First-principles data

HSE06@PBE run on alpha-silicon nitride in #159, under biaxial strain of +1% in the (0001) plane finished: computed bandgap energy = 5.90 eV; vs experiment: unstrained Si3N4 (P31c): optical gap 5.6 eV (powder, diffuse reflectance edge)
vdW-DF-C09 run on Ge5SiN8 in Pm finished: V/N = 12.3 A^3/atom
DFT-PBEsol run on TaAs in I41md, -0.5% biaxial strain in the (001) plane finished: lowest optical phonon frequency at Γ (imaginary shown as negative) = 122.7 cm^-1
DFT-PBE run on CN5Ti6 in #12, under biaxial strain of -3% in the (001) plane finished: V/N = 9.3 A^3/atom